When a (010)-oriented surface of HfSnO$_{4}$ (Pmn2$_{1}$) is calculated with DD-RSH-CAM, with the vacuum from r2SCAN+rVV10, the ionization energy (IE) calculated with the DD-RSH-CAM hybrid functional is 10.16 eV and the electron affinity χ calculated with DD-RSH-CAM is 4.74 eV. We ran PBEsol on Si: the Si(001) surface with 2 P and 4 H added, structure d15628 and found that its total energy change from the initial state is 0.44 eV. We ran r²SCAN on Ba$_{3}$CaTe$_{2}$S$_{3}$ (P6$_{3}$/mcm) and found that its average volume per atom is 31.5 Å³/atom. When Ca$_{2}$P$_{2}$Se$_{6}$ (P2$_{1}$/c) is calculated with PBEsol ΔSCF, the Stokes shift energy of trivalent cerium is 0.45 eV. When Th$_{5}$O$_{8}$Te$_{2}$ (I4/mmm) is calculated with r2SCAN+rVV10, the calculated energy gap is 1.27 eV. When CsSn2BrCl4 (I4/mcm) is calculated with r2SCAN+rVV10, the net magnetization is 0.00 μ_B/atom. We ran r²SCAN on aluminate sodalite Cd$_{4}$Al$_{6}$O$_{12}$S and found that its volumetric mass density is 4.01 g/cm3, its ΔE vs. competing phases is -7 meV atom⁻¹ and its cohesive energy is 5.30 eV atom⁻¹. We ran HSE06 on BeRh3Pa (Pm-3m) and found that its calculated energy gap is 0.00 eV. We ran PBE+U on Pd(100)|NiO|MgO at +1.45% strain and found that its E$_{vac}$ − E$_{F}$ is 3.38 eV, its ordering energy E$_{order}$ is 78.6 meV, its film stress × thickness is -9.32 N/m and its work of separation per unit area is 0.804 J/m2. We ran r²SCAN on rock-salt ThN (Fm$\bar{3}$m) and found that its average volume per atom is 17.3 Å³/atom. As measured, it has a volume of 17.01 Å³/atom (diffraction). When alpha-Dy$_{2}$S$_{3}$ is calculated with HSE06, the HSE06 bulk modulus is 85 GPa, the shear modulus (HSE06) is 46 GPa and the modulus of elasticity (HSE06) is 116 GPa. We ran r²SCAN on LaPdGe (Pnma) and found that its calculated energy gap is 0.00 eV. We ran r²SCAN on HfO2: polar orthorhombic HfO2 with 1 H added, in charge state +1, structure ba88db and found that its total energy change from the initial state is -0.60 eV. When YZrTe (I4/mmm) is calculated with r2SCAN+rVV10, the average volume per atom is 24.7 Å³/atom. When Ag$_{2}$BiSbO$_{6}$ (R3) is calculated with r²SCAN, the volumetric mass density is 7.46 g/cm3, the ΔE vs. competing phases is 84 meV atom⁻¹ and the cohesive energy is 3.62 eV atom⁻¹. When PaNiGa$_{5}$ (P4/mmm) is calculated with r²SCAN, the volumetric mass density is 8.70 g/cm3, the ΔE vs. competing phases is -44 meV atom⁻¹, the cohesive energy is 4.03 eV atom⁻¹ and the total DOS at the Fermi energy is 0.40 per eV per atom. We ran PBEsol on the cation-first Cd$_{4}$STe$_{3}$-on-GaSb heterojunction at a strain of +0% and found that its magnitude of the lattice strain in the barrier layer is 3.34 %. When the high-k/metal gate stack of HfN over 2.1 nm HfO$_{2}$ over 0.5 nm SiO$_{2}$ with 3 N incorporated in the oxygen plane is calculated with LDA, the gate-source threshold voltage is -0.433 V, the base-10 logarithm of the gate leakage current density is -0.876 A/cm², the channel charge per unit area is 21.2 10¹²/cm², the effective work function is 3.77 eV and the work of separation per unit area is 8.94 J/m2. We ran PET-MAD, on structures that it relaxed and DFT didn't on a (10$\bar{1}$0)-oriented surface of YNi$_{4}$Cu (P$\bar{6}$m2) (remark: on the YNi side of (10−10), nearest to Ni) and found that its N$_{2}$ dissociation barrier starting from the gas-phase molecule, with energies and relaxed structures from a machine-learned interatomic potential is 0.20 eV, its dissociation barrier of adsorbed N$_{2}$ (MLIP, on MLIP-relaxed structures) is 1.76 eV, its transition-state energy for N$_{2}$ dissociation (MLIP energies and geometries) is 0.20 eV and its dissociative adsorption energy of N$_{2}$ with fragments on neighboring sites, relaxed and evaluated with a machine-learned potential is -1.01 eV. We ran r²SCAN on AcAlSi (C2/m) and found that its average volume per atom is 25.1 Å³/atom. We ran r²SCAN on K$_{2}$MoO$_{4}$ (P2$_{1}$/c) and found that its net magnetization is 0.00 μ_B/atom. When LiMgPtSn (F$\bar{4}$3m) is calculated with r²SCAN, the volumetric mass density is 8.59 g/cm3, the cohesive energy is 3.77 eV atom⁻¹ and the total DOS at the Fermi energy is 0.26 per eV per atom. We ran r²SCAN on LiScRuGe (F$\bar{4}$3m) and found that its net magnetization is 0.00 μ_B/atom. We ran r2SCAN on a crystal of GaAs grown at anion share 0.5 and a temperature of 600 °C, with beryllium doping of 10^18.5 per cm³ and found that its common logarithm of the number of holes per cubic centimeter is 18.50 and its supersaturation in energy terms is -0.721 eV.